Crystal	Symmetry	System	Functional	Remark	Result	lab value
monoclinic KAsSe2	Cc, No. 9	-	HSEsol	-	volume 31 Å^3/atom	KAsSe2 (P1): volume 30.79 Å³/atom (diffraction)
ilmenite FeTiO3	R-3	-	AM05	-	Fe spin moment 3.33 Bohr magnetons	ordered moment 4 μB (ilmenite, for Fe)
triclinic K2Mn(SO4)2·2H2O	P-1, No. 2	-	r2SCAN0	-	Mn spin moment 4.32 Bohr magnetons	-
danburite (CaSi2B2O8)	-	-	RPBE	of the electrons alone, at long wavelengths	refractive index 1.67; n_max − n_min 0.00666	refractive index 1.633 (danburite, at 589 nm), size of the birefringence 0.006 (danburite, single crystal, at 589 nm, approximate, yellow natural gem)
monoclinic CuP2	P2_1/c, No. 14	r2SCAN-optimized structure	r2SCAN0	-	calculated smallest direct band-gap energy Eg,dir 2.32 eV	-
orthorhombic SiS2	-	-	r2SCAN-L	-	lattice parameter a 5.732 Å; b 9.771 Å; c 5.555 Å	a = 5.564 Å (structure determination, on the paper's own axes)
hexagonal Ti5Ge3	P6_3/mcm, No. 193	-	OFR2	-	Ti spin moment 0.00 Bohr magnetons	-
tetragonal CeCu2Si2	I4/mmm, No. 139	-	AM05	-	Ce spin moment 0.00 Bohr magnetons	ordered moment 0.1 μB (for Ce, spin-density wave, stoichiometric, approximate, neutron scattering)
tetragonal BaMn2As2	I4/mmm, No. 139	-	MS2	-	enthalpy of formation -0.8 eV atom⁻¹	-
trigonal Cs3Sb2I9	P-3m1, No. 164	-	revPBE+D3	-	enthalpy of formation -0.9 eV atom⁻¹	-
cubic LaTi2Al20	Fd-3m, No. 227	-	AM05	-	volume 17 Å^3/atom	volume 17.52 Å³/atom (298 K, diffraction)
CsCl-type GdRh	-	-	HSEsol	-	Gd spin moment 7.10 Bohr magnetons; Rh spin moment 0.42 Bohr magnetons	-
monoclinic Li2ZnSnSe4	Pc, No. 7	-	BEEF-vdW	-	volume 26 Å^3/atom	volume 24.45 Å³/atom (296 K, diffraction)
monoclinic CaTe2O5	P2_1/c, No. 14	-	RPBE	-	lattice parameter a 10.050 Å; b 6.142 Å; c 11.254 Å; β 112.21 °	-
α-Li2O	-	-	AM05	-	calculated smallest direct band-gap energy Eg,dir 5.34 eV	-
UO2	Fm-3m	-	r2SCANh	-	bulk modulus 210 GPa	bulk modulus 210 GPa (fluorite, isothermal, powder diffraction)
helvine (Be3Mn4Si3O12S)	-	-	HSE06	-	enthalpy of formation -2.6 eV atom⁻¹	-
Ti2AlC MAX phase	P6_3/mmc, No. 194	-	BLYP	-	lattice parameter a 3.109 Å; c 13.815 Å	a = 3.04, c = 13.6 Å (powder, XRD)
monoclinic Pb7O4(BO3)Br3	C2/c, No. 15	r2SCAN-optimized structure	r2SCANh	-	calculated smallest direct band-gap energy Eg,dir 2.93 eV	-
A15 Ti3Ir	-	-	LAK	-	Ti spin moment 0.37 Bohr magnetons	-
magnetite (Fe3O4)	Fd-3m, No. 227	-	r2SCAN0	-	lattice parameter a 8.387 Å	a = 8.396 Å (inverse spinel)
anatase TiO2	I41/amd	-	HSEsol	the highest polar mode's	TO(Γ) frequency 441 cm-1	-
USi2	I41/amd	-	r2SCAN+rVV10	-	enthalpy of formation -0.4 eV atom⁻¹	formation enthalpy -131 kJ/mol (direct-reaction calorimetry)
tetragonal LiBa4Ga5Se12	P-42_1c, No. 114	-	vdW-DF2	-	volume 31 Å^3/atom	volume 27.35 Å³/atom (93 K, diffraction)
BaDy2CuO5	Pnma	-	r2SCAN	-	volume 14 Å^3/atom	volume 13.73 Å³/atom (diffraction)
orthorhombic K3SbS4	-	-	BLYP	the highest polar mode's	TO(Γ) frequency 338 cm-1	-
orthorhombic Ba2BiInS5	Cmc2_1, No. 36	-	rVV10	-	lattice parameter a 4.221 Å; b 18.546 Å; c 12.871 Å	a = 4.253, b = 18.252, c = 12.685 Å (293 K, diffraction, on the paper's own axes)
α-MnS	Fm-3m, No. 225	-	revPBE+D3	D3 may have made this false	enthalpy of formation -0.9 eV atom⁻¹	formation enthalpy -214 kJ/mol (298 K, thermochemical tables)
triclinic CuWO4	-	-	r2SCAN0	-	calculated band gap Eg 4.9 eV	band gap 2.3 eV
Tl2TeBr6	P4/mnc	-	HSEsol	-	lattice parameter a 7.299 Å; c 10.951 Å	a = 7.468, c = 10.682 Å (diffraction)
L12 PdCu3	-	-	revTPSS	-	enthalpy of formation -0.1 eV atom⁻¹	-
chalcopyrite CdGeP2	-	-	r2SCAN+rVV10	-	cohesive energy (Ec) 3.28 eV atom⁻¹	-